DFT results

Compound & Space group & Case & Theory & Remark & Result & experimental value \\
\hline
Mg3SiS2F6 & P-3m1 & - & r²SCAN+D3(BJ) & - & enthalpy of formation -2.75 eV per atom & - \\
Cs$_{3}$K$_{2}$AuP$_{2}$ & R$\bar{3}$m & - & PET-OMat-S (machine-learned potential) & - & wavenumber of the lowest-lying optical phonon at the Brillouin zone centre (negative if imaginary) 22.97 1/cm & - \\
TiNbPd$_{8}$ & P4/m & under an applied pressure of 2 GPa & HISS & - & calculated VBM–CBM gap 0.00 eV & - \\
bismuth sulphide (Bi$_{2}$S$_{3}$) & Pccn & (001) in-plane biaxial strain of +0.8% & PBEsol & doubtful & CBM effective mass 0.67 m_0 & Bi2S3 (Pnma): electron mass 0.76 m_e (polycrystal, 3.4e+19 carriers per cm³, 295 K) \\
Hf2Sn3S4Se6 & P3m1 & - & PET-OMat-S+D3(BJ) (machine-learned potential) & - & mean atomic volume 24.0 A^3/atom & - \\
B$_{5}$AlN$_{4}$P$_{2}$ & R3 & - & GFN1-xTB (tight binding) & - & m$_{h}$* (harmonic average over directions) 0.627 m_0 & - \\
MgHg3Se4 & Pmm2 & - & GW (G₀W₀@HSE06) & - & calculated VBM–CBM gap 0.54 eV & - \\
Cd$_{3}$Zn$_{2}$S$_{4}$Se & Imm2 & - & r2SCAN & - & enthalpy of formation -0.64 eV per atom & - \\
CoPdAu2Sn4 & C2/m & -0.8% biaxial strain in the (100) plane & r2SCAN & - & DOS near E$_{F}$ (about ±0.2 eV) 0.483 states/eV per atom; energy relative to the unstrained structure 1.531 meV atom⁻¹; average in-plane normal stress (+ tensile, − compressive) -1.478 GPa & - \\
C$_{16}$H$_{4}$F$_{6}$P$_{2}$Se$_{2}$ & P$\bar{1}$ & - & HSE06+D3 & - & length of lattice vector a 3.999 angstrom; cell length b 6.214 angstrom; lattice parameter c 16.23 angstrom; volumetric mass density 2.225 g/cc; average nearest-neighbor distance ⟨d$_{NN}$⟩ 1.347 angstrom; minimum distance from C to its nearest neighbors 1.080 angstrom & - \\
barium hexafluorostannate & Fm-3m & -1.6% biaxial strain in the (111) plane & HSE06 & - & mean atomic volume 23.5 A^3/atom & - \\
MgCoPt$_{2}$B & P4/mmm & - & LDA & - & mean atomic volume 12.8 A^3/atom & - \\
VMoF6 & R-3 & - & PBEsol & - & enthalpy of formation -2.49 eV per atom & - \\
Cr$_{3}$WB$_{4}$ & Pc & (001) in-plane biaxial strain of -1.2% & r2SCAN & - & length of lattice vector a 4.149 angstrom; cell length b 4.150 angstrom; lattice parameter c 8.328 angstrom; volumetric mass density 9.162 g/cc; average nearest-neighbor distance ⟨d$_{NN}$⟩ 1.973 angstrom; minimum distance from W to its nearest neighbors 2.195 angstrom & - \\
1T-PtS2 & P-3m1 & - & rev-vdW-DF2 & - & incompressibility 52 GPa & - \\
copper(II) hexafluorozirconate (CuZrF$_{6}$) & I4/m & - & HSE06+D3(BJ) & - & calculated VBM–CBM gap 4.33 eV & - \\
Ca$_{2}$Pb$_{4}$Se$_{3}$S$_{3}$ & P2/m & - & PBEsol & - & enthalpy of formation -1.05 eV per atom & - \\
TaMo$_{2}$ & Fd$\bar{3}$m & fixed TaCr$_{2}$ cell & PBEsol & - & DOS near E$_{F}$ (about ±0.2 eV) 1.173 states/eV per atom; G$_{Hill}$ 65.29 GPa; E$_{VRH}$ 188.2 GPa; single-crystal elastic constant C11 594.0 GPa; single-crystal elastic constant C12 499.8 GPa; single-crystal elastic constant C44 81.29 GPa & - \\
TaZrInAl & P4mm & - & PET-OMAD-S (machine-learned potential) & - & wavenumber of the lowest-lying optical phonon at the Brillouin zone centre (negative if imaginary) 96.95 1/cm & - \\
TiNiCo$_{2}$ & P4/mmm & fixed TiRhCo$_{2}$ cell & LDA & - & net spin moment 0.43 μ_B/atom & - \\
ZnGa2S2TeSe & P1 & - & r2SCAN & - & m$_{h}$* (harmonic average over directions) 0.392 m_0; median energy of optical excitations 5.540 eV & - \\
Tl$_{2}$MnF$_{4}$ & I4/mmm & fixed Cs$_{2}$MnF$_{4}$ cell & r2SCAN & - & net spin moment 0.71 μ_B/atom & - \\
FeNiSe$_{2}$ & Pnnm & - & PBEsol & - & net spin moment 0.45 μ_B/atom & - \\
SrHgGeSe$_{4}$ & Ama2 & under an applied pressure of 2 GPa & PET-OMAD-S+D3(BJ) (machine-learned potential) & - & mean atomic volume 24.5 A^3/atom & SrHgGeSe4 (Ama2) at ambient pressure: volume 27.61 Å³/atom (293 K, diffraction) \\
UPd4Al & F-43m & - & MACE-MPA-0 (machine-learned potential) & - & incompressibility 147 GPa & - \\
B3 beryllium monosulfide & - & (001) in-plane biaxial strain of -1% & LDA (VWN) & - & m$_{h}$* (harmonic average over directions) 0.468 m_0 & - \\
Au$_{5}$Ag$_{4}$ & I4/mmm & - & PET-MAD-S 1.6 (machine-learned potential) & - & enthalpy of formation -0.04 eV per atom & - \\
Li6UO6 & R-3m & +2% biaxial strain in the (0001) plane & HSE06 & doubtful & CBM effective mass 8.87 m_0 & - \\
GeSi$_{4}$C & Imm2 & uniaxial strain ∥ [010]: +2.4% & r²SCAN+rVV10 & - & DOS near E$_{F}$ (about ±0.2 eV) 0.017 states/eV per atom & - \\
IrRu & I4$_{1}$/amd & - & RPA@PBEsol & doubtful: it includes the strain energy of another functional's geometry & enthalpy of formation -0.02 eV per atom & - \\
TaNbCo$_{4}$ & P6$_{3}$mc & ferromagnetic configuration & PBEsol & - & DOS near E$_{F}$ (about ±0.4 eV) 1.453 states/eV per atom; spin polarization near the Fermi level -2.84 % & - \\
Ag$_{2}$AuSbTe$_{4}$ & I$\bar{4}$2m & - & MACE-MPA-0 (machine-learned potential) & - & G$_{Hill}$ 6.59 GPa; E$_{VRH}$ 18.64 GPa; single-crystal elastic constant C11 41.43 GPa; single-crystal elastic constant C12 33.43 GPa; single-crystal elastic constant C13 33.79 GPa; single-crystal elastic constant C33 40.68 GPa & - \\